Computed values

Hf5Ru (P4/mmm), on the lattice of Nb5Ru by PBEsol+DMFT → calculated band gap 0.00 eV
Sr2CaCoS6 (No. 14), antiferromagnetic order between adjacent (001) planes by r2SCAN meta-GGA → average volume per atom 22.2 Å^3/atom
Al7PAs2Sb4 (No. 160), pressurized to 4 GPa by HSE06 hybrid DFT → calculated band gap 1.11 eV
C4H2N2S4 (No. 14), pressurized to 4.5 GPa by rVV10 → cell parameter a 5.044 Å, b-axis length 9.729 Å, c 6.881 Å, mass density 2.293 g/cm^3, mean NN distance 1.360 Å
Ga4B3As7 (No. 160), -1% biaxial strain parallel to (0001) by DFT-LDA → calculated band gap 0.38 eV
Ga4NAs3 (No. 8), strained +2.25% in shear between [010] and [100] by DFT-LDA → calculated band gap 0.00 eV
TiSnS2Se2 (No. 164), keeping the TiPtS2Se2 lattice by vdW-DF-cx → DOS within ~0.4 eV of EF 0.259 states/eV per atom
Hf2Co3NiSi4 (P-4m2) by DFT-LDA → DOS within ~0.2 eV of EF 0.688 states/eV per atom, Hill shear modulus 107.4 GPa, VRH-averaged elastic modulus E 275.8 GPa, elastic stiffness c11 323.2 GPa, elastic stiffness c12 138.5 GPa, elastic stiffness c13 158.8 GPa
Co2Pt2Cu3 (No. 107) by PET-OMat-S (machine-learned potential) → average volume per atom 12.8 Å^3/atom
Mg2GdPd (No. 139) by PBEsol+SOC → net magnetic moment μ 0.00 Bohr magnetons per atom
Pd8Ni3Pt (No. 1), -1.6% [100] uniaxial strain by EAM (force field) → average volume per atom 13.9 Å^3/atom
SnGe3S2TeSe (No. 8), pressurized to 1.5 GPa by DFT (PBEsol) → average volume per atom 22.0 Å^3/atom
In5PAs4 (No. 44), +2.25% biaxial (100) strain at constant perpendicular cell length by PBEsol0 (remark: doubtful: the k-mesh, or the interpolation on it, may be too coarse) → calculated Eg (direct) 0.697 eV
MgZn3Se3Te (No. 38) by HSE06 hybrid DFT → calculated Eg (direct) 2.120 eV, hole effective mass mh* harmonically averaged over directions 0.301 mₑ
Nb5Ru (P4/mmm), -2% biaxial strain in the (001) plane by r2SCAN meta-GGA → average volume per atom 16.8 Å^3/atom
RbCrSnSe4 (No. 1), P1 ordering, 67% unlike pairs by HSE06 hybrid DFT → net magnetic moment μ 0.43 Bohr magnetons per atom
NbMo2S3Se3 (P3m1) by DFT-LDA (remark: doubtful: it includes the strain energy of another functional's geometry) → E_f -0.98 eV/atom
AlTaNi2 (No. 123) by AM05 → E_f -0.45 eV/atom
Pd4CuGa (No. 12) by PET-OMAD-S (machine-learned potential) → lowest ω_opt(Γ) (< 0 if imaginary) 65.62 cm-1
β-HgS by r2SCAN meta-GGA (remark: doubtful: it includes the strain energy of another functional's geometry) → energy relative to the P3221 phase 44.57 meV per atom
USb2 (No. 129), +1% [100] uniaxial strain by r2SCAN meta-GGA → net magnetic moment μ 0.00 Bohr magnetons per atom
LaNi2Ge (No. 63), -0.8% biaxial strain parallel to (001) by DFT (PBEsol) → DOS within ~0.2 eV of EF 0.770 states/eV per atom, elastic strain energy 0.933 meV per atom, mean in-plane stress σ∥ (positive = tensile) -1.100 GPa
Eu3SnZnTe5 (No. 160) by PET-OMat-S (machine-learned potential) → elastic stiffness c11 41.03 GPa, elastic stiffness c12 39.02 GPa, elastic stiffness c13 27.80 GPa, elastic stiffness c33 59.66 GPa, elastic stiffness c44 4.20 GPa
Y4HfZr3O14 (No. 166), +1.5% biaxial strain parallel to (0001) by PBE0@PBE → calculated band gap 5.48 eV
CdSiF6 (No. 148) by AM05 → average volume per atom 13.3 Å^3/atom
Sr3Ga2O6 (R-3c) by DFT (PBEsol) → elastic stiffness c33 94.88 GPa, elastic stiffness c44 18.94 GPa, Poisson's ratio (Hill) 0.336, vL (polycrystal) 4.686 km/s, vt (polycrystal) 2.329 km/s, elastic Debye temperature θD 313.7 K
Gd2Ni2In (No. 127) by r2SCAN meta-GGA → elastic stiffness c13 68.95 GPa, elastic stiffness c33 108.7 GPa, elastic stiffness c44 44.89 GPa, largest single-site spin moment (m_max) 7.130 μB, Poisson's ratio (Hill) 0.317, vL (polycrystal) 3.816 km/s
FeCr2S4 (No. 227), +1% [001] uniaxial strain by r2SCAN meta-GGA → net magnetic moment μ 0.29 Bohr magnetons per atom; vs experimental value: unstrained FeCr2S4 (normal spinel, Fd-3m): saturation moment per atom = 0.2686 μB (single crystal, 4.2 K, SQUID magnetometry)
BaAg2SiS3Se (P1) by WC → calculated Eg (direct) 1.108 eV
Nb4TiC3 (No. 194) by MACE-MPA-0 (machine-learned potential) → average volume per atom 13.3 Å^3/atom
MgCdTe2 (Amm2) by DFT (PBEsol) → median optical transition energy E_med 4.406 eV
cubic CaSiO3 perovskite (No. 221) by DFT-LDA → calculated Eg (direct) 4.979 eV